Calculated properties

HSE06 gives W2B in I4/mcm (at 6 GPa) a calculated band gap of 0.00 eV. Experimentally, W2B (I4/mcm) at ambient pressure has a band gap of 0 eV (a metal, no gap).
HSE12s predicts that tetragonal Mg3BN3 in P4/mmm (+1.5% uniaxial strain along [001]) has a calculated band gap of 1.52 eV.
HSE06 predicts that Zr3Rh2Ga4 in P-6 (at 16 GPa) has a calculated band gap of 0.00 eV.
HSE06 predicts that monoclinic Sn8TeS7 in Cm has a calculated band gap of 1.00 eV.
PBEsol gives tetragonal Cr8Sn in I4/mmm a calculated band gap of 0.00 eV.
MN15 gives triclinic SrAs2Se3S in P1 (P1 order with 41% unlike pairs) a calculated band gap of 3.20 eV.
BEEF-vdW predicts that trigonal Hf3S5Te in P3m1 (+1.2% biaxial strain in the (0001) plane) has a calculated band gap of 0.00 eV.
HISS+SOC gives hexagonal NaNbO2 in P-6m2 a calculated band gap of 2.51 eV.
SCAN gives rhombohedral Ti4Ru in R-3m a calculated band gap of 0.00 eV.
MS2 gives tetragonal NiAgGa4 in P4/mmm (-3% uniaxial strain along [001]) a calculated band gap of 0.00 eV.
PBEsol predicts that monoclinic CdSnS in P21/m has a calculated band gap of 0.00 eV.
PBEsol0 predicts that monoclinic Mg4La4N4SO3 in Cm (+4.5% biaxial strain in the (001) plane, other dimensions held) has a calculated band gap of 2.43 eV.
optB88-vdW gives La2Ni2In in P4/mbm (+3.6% biaxial strain in the (100) plane) a calculated band gap of 0.00 eV. When unstrained La2Ni2In (P4/mbm) is measured, the band gap is 0 eV (a metal, no gap).
vdW-DF2 gives pyrochlore Lu2V2O7 in Fd-3m (at 4 GPa) a calculated band gap of 0.00 eV.
HSE06 gives cubic NbCo4Pt in F-43m a calculated band gap of 0.00 eV.
SCAN gives trigonal Sn3Ge12Si in P3m1 a calculated band gap of 0.00 eV.
PBEsol+DMFT gives orthorhombic CoFe7B4 in Amm2 (at 6 GPa) a calculated band gap of 0.00 eV.
SCAN predicts that tetragonal TiNbO4 in I-4m2 (+6.75% shear strain between [100] and [001]) has a calculated band gap of 0.00 eV.
r2SCAN predicts that monoclinic Ta2InSe2S2 in Cc (Cc order with 57% unlike pairs) has a calculated band gap of 0.00 eV.
HSE06 predicts that Pb6CdSnSe8 in P2/m (-1.5% uniaxial strain along [100], other dimensions held) has a calculated band gap of 0.38 eV.
HSE06 predicts that orthorhombic Al5Zn in Pmma has a calculated band gap of 0.00 eV.
PBE0 predicts that rock-salt RbF in Fm-3m has a calculated band gap of 8.51 eV. In the lab, it shows a band gap of 10.3 eV (NaCl structure).
r2SCAN+rVV10 predicts that C3H6MoN2O6 in P21/m (at 1.5 GPa) has a calculated band gap of 2.95 eV.
HSE06 predicts that CaZnSiGeN4 in I-4 (+2% biaxial strain in the (001) plane, other dimensions held) has a calculated band gap of 3.28 eV.